[GW (G0W0@HSE06)] 2H-GaP, (11-20) biaxial strain, ε_∥ = -2.25%, ε_⊥ = 0: calculated smallest direct gap = 2.478 eV [experimental value: GaP (P63mc): band gap = 2.19 eV (nanostructure, film, 10 K, photoluminescence excitation)]
[HISS] tetragonal SiGe5 in P-4m2, No. 115: calculated band gap = 1.1 eV
[PBEsol] tetragonal LiAgGa2S4 in I-42m, No. 121: hole mass (harmonic mean over directions) = 0.862 m_e, shear modulus (Hill average) = 22.91 GPa, Young's modulus (Hill average) = 60.91 GPa, elastic constant C11 = 78.46 GPa, elastic constant C12 = 56.77 GPa, elastic constant C13 = 45.72 GPa
[HSE06] Al4P3As in P-4m2: elastic constant C13 = 64.56 GPa, elastic constant C33 = 132.7 GPa, elastic constant C44 = 63.87 GPa, Poisson's ratio (Hill average) = 0.261, Vickers hardness (empirical estimate) = 7.508 GPa, longitudinal speed of sound in a polycrystal = 7.513 km/s
[PBEsol] Ba2CaB2SeS5 in Cm: bulk modulus = 43 GPa
[r²SCAN] orthorhombic SrMg2Ti2O7 in Imm2, No. 44, under 12 GPa pressure: lowest optical phonon at the zone centre (negative if imaginary) = -85.47 cm⁻¹, mean electronic relative permittivity = 4.836, long-wavelength refractive index (mean over directions) = 2.199
[rev-vdW-DF2] hexagonal SiC in P-6m2, No. 187, uniaxial strain ∥ [11-20]: +1% (remark: doubtful: two programs disagree under rev-vdW-DF2): mean lattice thermal conductivity at 300 K = 88.53 W/(m K), lattice thermal conductivity across the c axis at 300 K = 130.4 W/(m K), lattice thermal conductivity along the c axis at 300 K = 4.820 W/(m K), mean lattice thermal conductivity at 300 K with a single isotope of each element = 90.67 W/(m K) [experimental value: unstrained SiC (6H, P63mc): thermal conductivity = 273 W/(m K) (single crystal, along c, 300 K, semi-insulating); unstrained SiC (α, P63mc): thermal conductivity = 490 W/(m K) (300 K), thermal conductivity = 490 W/(m K) (in the basal plane)]
[PET-OMat-S (machine-learned potential)] rhombohedral ScIn2AlN4 in R-3m, No. 166: shear modulus (Hill average) = 102.1 GPa, Young's modulus (Hill average) = 257.1 GPa, elastic constant C11 = 332.6 GPa, elastic constant C12 = 123.1 GPa, elastic constant C13 = 81.04 GPa, elastic constant C33 = 368.9 GPa
[LDA] tetragonal Cs2BiOF5 in I4mm, No. 107: calculated smallest direct gap = 1.398 eV
[PBEsol] cubic PdSn2 in Fm-3m, No. 225: highest zone-centre vibration of the computed cell = 167.4 cm⁻¹
[r²SCAN] KSnSe2S in P-1: mean distance from Se to its nearest neighbour = 2.550 Å
[PET-OMAD-S+D3(BJ) (machine-learned potential)] hexagonal PtS2 in P6_3mc, No. 186, -0.8% biaxial strain parallel to (0001) (remark: doubtful: it relaxed to a cell whose proportions differ from the given one's by over 8%): volume = 17 Å³ per atom [experimental value: unstrained PtS2 (P-3m1): volume = 18.26 Å³/atom (diffraction)]